First-principles data

BeMgSi2As4 [#82] / evGW0@r2SCAN / calculated largest gap near EF 1.614 eV / calculated energy separation between the highest filled and lowest empty states 1.614 eV
gallium(II) sulfide [#166], Cr incorporated on the S sublattice, doped with 12.5% chromium / HSE06 / calculated largest gap near EF 0.375 eV / calculated energy separation between the highest filled and lowest empty states 0.000 eV / total spin magnetic moment of the cell 4 μB / maximum atom-resolved spin moment 3.993 μB [observed: GaS (3-layer polytype, R-3m): band gap 2.55 eV (film, room-temperature photoluminescence)]
H4CdCN2OCl2 [#2] / HSE06+D3(BJ) / calculated largest gap near EF 5.266 eV / calculated energy separation between the highest filled and lowest empty states 5.266 eV
bismuth selenobromide, ultrathin sheet / GGA-PBEsol / calculated largest gap near EF 1.540 eV / calculated energy separation between the highest filled and lowest empty states 1.540 eV
tetradymite-type Sb2SeTe2, As incorporated on the Sb sublattice, doped with 3.85% arsenic / HSE06+D3 (remark: doubtful: the k-mesh, or the interpolation on it, may be too coarse) / calculated largest gap near EF 0.341 eV / calculated energy separation between the highest filled and lowest empty states 0.341 eV [observed: undoped Sb2SeTe2 (R-3m): band gap 0.34 eV (296 K, optical transmission)]